* O6 Sn1 Sr2 Ti1 (space group I4/m): GGA-PBEsol lattice constant a 5.575 Å, lattice constant c 8.024 Å, density 5.831 g/cm³, mean distance to the nearest neighbour 2.087 Å, shortest distance between two atoms 1.950 Å
* rhombohedral Sb (space group R-3m), Si substituting for Sb, 1 in 32: r²SCAN lattice constant a 4.299 Å, lattice constant c 11.67 Å, mean distance from the doped site to its 6 nearest neighbours 3.021 Å, change in volume per atom -1.071 %
* ZrCl3 (space group P63/mcm), Hf substituting for Zr, under +1.6% of biaxial strain in the (0001) plane, 16.7% Hf: rev-vdW-DF2 lattice constant a 6.468 Å, lattice constant c 5.999 Å, mean distance from the doped site to its 6 nearest neighbours 2.512 Å, change in volume per atom -0.357 %
* Mg3ZnO4 (space group Pm-3m): r²SCAN lattice constant a 4.218 Å
* Hf1 Si8 Ti3 (space group C2): GGA-PBEsol lattice constant a 3.555 Å, lattice constant b 13.63 Å, lattice constant c 7.152 Å
* Ge1 O4 Si1 (space group C2): GGA-PBEsol lattice constant a 8.908 Å, lattice constant b 5.042 Å, lattice constant c 8.421 Å, density 2.893 g/cm³, mean distance to the nearest neighbour 1.675 Å, β of the conventional cell 90.89 °
* bcc elemental tantalum, niobium substitutional (NbTa), 1 of 32 replaced: GGA-PBEsol lattice constant a 3.280 Å, mean distance from the doped site to its 8 nearest neighbours 2.831 Å, change in volume per atom -0.018 %
* Ga1 In3 O6 (space group R3), zinc-on-indium substitution (ZnIn) (site 3 of 3), 1 of 12 replaced: GGA-PBEsol lattice constant a 5.372 Å, lattice constant c 14.20 Å, mean distance from the doped site to its 6 nearest neighbours 2.140 Å, change in volume per atom -0.933 %
* As2 Pd2 Sr1 (space group I4/mmm): r²SCAN lattice constant a 4.395 Å, lattice constant c 10.32 Å [experiment: a = 4.376, c = 10.167 Å (ThCr2Si2-type, collapsed tetragonal, powder XRD)]
* Al2 Co1 Ni1 (space group P2/m): GGA-PBEsol lattice constant a 4.158 Å, lattice constant b 2.690 Å, lattice constant c 4.660 Å
* TiSi (space group Cmmm), Sc substituting for Ti, 1 in 16: GGA-PBEsol lattice constant a 3.644 Å, lattice constant b 4.124 Å, lattice constant c 3.798 Å, mean distance from the doped site to its 12 nearest neighbours 2.783 Å, change in volume per atom 1.101 %
* Al2 Cd1 Hf1 O6 (space group P$\bar{3}$m1), silver-on-cadmium substitution (AgCd), 1 of 4 replaced: GGA-PBE lattice constant a 3.400 Å, lattice constant c 11.47 Å, mean distance from the doped site to its 6 nearest neighbours 2.336 Å, change in volume per atom -0.172 %
* KAg2PS4 (space group I222): GGA-PBE lattice constant a 6.612 Å, lattice constant b 6.614 Å, lattice constant c 8.571 Å, density 3.669 g/cm³, mean distance to the nearest neighbour 2.345 Å, mean distance from P to its 4 nearest neighbours 2.069 Å
* Ge1 N4 Si2 (space group P2$_1$/m), aluminum-on-silicon substitution (AlSi) (site 2 of 2), 1 of 8 replaced: GGA-PBEsol lattice constant a 7.808 Å, lattice constant b 2.979 Å, lattice constant c 7.824 Å, mean distance from the doped site to its 4 nearest neighbours 1.832 Å, change in volume per atom 1.687 %
* gray arsenic, bismuth substitutional (BiAs), 1 of 32 replaced: GGA-PBEsol lattice constant a 3.809 Å, lattice constant c 10.24 Å, mean distance from the doped site to its 3 nearest neighbours 2.758 Å, change in volume per atom 2.408 %
* Al1 As1 Ga1 N1 (space group Pmm2), carbon-on-nitrogen substitution (CN), C doping level: 25%: GGA-PBE lattice constant a 3.409 Å, lattice constant b 3.659 Å, lattice constant c 5.350 Å, mean distance from the doped site to its 4 nearest neighbours 2.004 Å, change in volume per atom 0.793 %
* MgAl3B8 (space group P6/mmm): GGA-PBE lattice constant a 3.025 Å, lattice constant c 13.29 Å
* FeB-type hafnium monosilicide, niobium-on-hafnium substitution (NbHf), Nb doping level: 6.25%: r²SCAN lattice constant a 6.852 Å, lattice constant b 3.762 Å, lattice constant c 5.217 Å, mean distance from the doped site to its 7 nearest neighbours 2.716 Å, change in volume per atom -0.662 %
* Tl2VCS (space group P-6m2): GGA-PBEsol lattice constant a 3.465 Å, lattice constant c 9.315 Å, density 8.634 g/cm³, mean distance to the nearest neighbour 2.451 Å, shortest distance between two atoms 2.001 Å
* Pb1 Se1 Te1 Zn1 (space group R3m): PBE+D3(BJ) lattice constant a 4.269 Å, lattice constant c 23.90 Å
* Ge3Si (space group P3m1), Al substituting for Ge (site 6 of 9), 1 in 27: r²SCAN lattice constant a 3.951 Å, lattice constant c 19.63 Å, mean distance from the doped site to its 4 nearest neighbours 2.450 Å, change in volume per atom 0.409 %
* Nb1 O10 Ta3 (space group Cm), fluorine-on-oxygen substitution (FO) (site 7 of 8), 1 of 20 replaced: GGA-PBE lattice constant a 7.801 Å, lattice constant b 7.758 Å, lattice constant c 6.885 Å, mean distance from the doped site to its 3 nearest neighbours 2.207 Å, change in volume per atom 0.964 %
* Ag1 Bi1 S1 (space group Pnma): GGA-PBE lattice constant a 12.52 Å, lattice constant b 4.401 Å, lattice constant c 6.365 Å, density 6.609 g/cm³, mean distance to the nearest neighbour 2.551 Å, shortest distance between two atoms 2.530 Å
* BeZnSi2C2S2, sheet: GGA-PBE (remark: doubtful: the result may have an error that comes from the set-up or the analysis) lattice constant a 3.347 Å